First-principles data

Compound	Symmetry	Case	Functional	Remark	Result	observed
ordered Ta0.5Nb0.5B	P4/mmm	-	optB88-vdW	-	DOS within ~0.2 eV of E_F 0.204 states/eV per atom; mean carrier speed at the Fermi energy 5.352 10⁵ m/s	-
GaBAs2	R3m	(0001)-plane biaxial strain: +1.6%	r2SCAN meta-GGA	-	E_strain 5.845 meV atom⁻¹; direction-averaged in-plane stress σ_ip (positive for tension) 3.138 GPa	-
zinc blende ZnS	-	uniaxial [111] strain of +1.5%, laterally clamped	MACE-MPA-0 (machine-learned potential)	-	E_strain 1.853 meV atom⁻¹; uniaxial stress (tension positive) 1.939 GPa	-
CdK2Cl4	I4/mmm	-	WC	-	computed smallest valence-to-conduction band gap at the same k-point 3.462 eV	-
Zr3WN4	Pm-3m	-	DFT-LDA	-	computed energy gap 0.00 eV	-
SnInNb6	Pm-3	-	r2SCAN meta-GGA	doubtful: the cell and its end members may not have kept one structure	mixing enthalpy with respect to Pm-3n Nb3Sn and Pm-3n Nb3In 1.664 meV atom⁻¹	-
ordered HgTe0.75S0.25	P-43m	-	HSE06 hybrid DFT	-	computed energy gap 0.00 eV	-
ordered AlSb0.75As0.25	R3m	-	PET-MAD-S 1.6 (machine-learned potential)	-	Voigt–Reuss–Hill shear modulus 29.85 GPa; Hill-averaged Young's modulus 75.70 GPa; elastic stiffness coefficient c11 97.98 GPa; elastic stiffness coefficient c12 34.78 GPa; elastic stiffness coefficient c13 28.08 GPa; elastic stiffness coefficient c33 111.7 GPa	-
Rb2Sb2Al2O7	P-3m1	-	r2SCAN+rVV10	-	volume 17.7 Å³ per atom	-
ZrPd2Si2	I4/mmm	-	DFT-LDA	-	volume 15.2 Å³ per atom	-
MgK2I4	I4/mmm	-	DFT (PBEsol)	-	electron effective mass m* 0.65 m0	-
ZnGeN2	R-3m	(0001)-plane biaxial strain: +0.5%	DFT (PBEsol)	-	elastic stiffness coefficient c33 412.3 GPa; elastic stiffness coefficient c44 52.63 GPa; E_strain 0.562 meV atom⁻¹; direction-averaged in-plane stress σ_ip (positive for tension) 2.610 GPa; ν_VRH 0.297; polycrystalline longitudinal elastic wave velocity v_l 6.856 km/s	-
body-centered cubic K	-	under 4 GPa pressure	DFT (PBEsol)	doubtful	α_V/3 (300 K) 13.92 ×10⁻⁶ K⁻¹; Grüneisen coefficient at a temperature of 300 K 0.722	K (Im-3m) at ambient pressure: Grüneisen parameter = 1.34 (298 K, from thermal expansion data); K (bcc, Im-3m) at ambient pressure: linear thermal expansion coefficient = 82.8 10⁻⁶/K (294 K)
Li3Sb	Fm-3m	-0.75% uniaxial strain along [111]	DFT (PBEsol)	-	polycrystalline longitudinal elastic wave velocity v_l 4.553 km/s; transverse acoustic velocity v_T in polycrystalline form 2.845 km/s; θ_D from elastic constants 363.2 K	-
ceria (CeO2)	Fm-3m	+0.75% biaxial strain in the (001) plane	HSEsol	-	computed energy gap 3.44 eV	unstrained CeO2 (Fm-3m): band gap = 3.2 eV (bulk)
ordered Sc0.5Ga0.5N	R-3m	-	DFT (PBEsol)	-	computed energy gap 1.35 eV	-
Pd2Si	Fm-3m	-	revPBE	-	DOS within ~0.2 eV of E_F 0.579 states/eV per atom; mean carrier speed at the Fermi energy 5.644 10⁵ m/s	-
InAl2N3	P-3m1	-	optB88-vdW	-	ΔE_f -0.94 eV atom⁻¹	-
AuCu3-type YIn3	Pm-3m	-	DFT (PBEsol)	doubtful	DOS within ~0.2 eV of E_F 0.470 states/eV per atom	-
ordered Hf0.5Ti1.5N	Amm2	-	DFT (PBEsol)	-	polycrystalline longitudinal elastic wave velocity v_l 7.004 km/s; transverse acoustic velocity v_T in polycrystalline form 3.957 km/s; θ_D from elastic constants 560.1 K	-
wurtzite CdTe	P63mc	-	Stillinger-Weber (force field)	-	volume 34.0 Å³ per atom	CdTe (F-43m): volume = 34.01 Å³/atom (diffraction)
AuIn2	Fm-3m	-	DFT (PBEsol)	without LO-TO splitting	highest-frequency Γ mode without LO–TO splitting 120 1/cm	-
MoTiTaP3	P3m1	-	PET-OMat-S (machine-learned potential)	-	Voigt–Reuss–Hill shear modulus 109.2 GPa; Hill-averaged Young's modulus 270.8 GPa; elastic stiffness coefficient c11 251.8 GPa; elastic stiffness coefficient c12 94.42 GPa; elastic stiffness coefficient c13 132.7 GPa; elastic stiffness coefficient c33 388.2 GPa	-
Nb3Ir	Pm-3n	-	DFT (PBEsol)	-	DOS within ~0.2 eV of E_F 0.688 states/eV per atom	-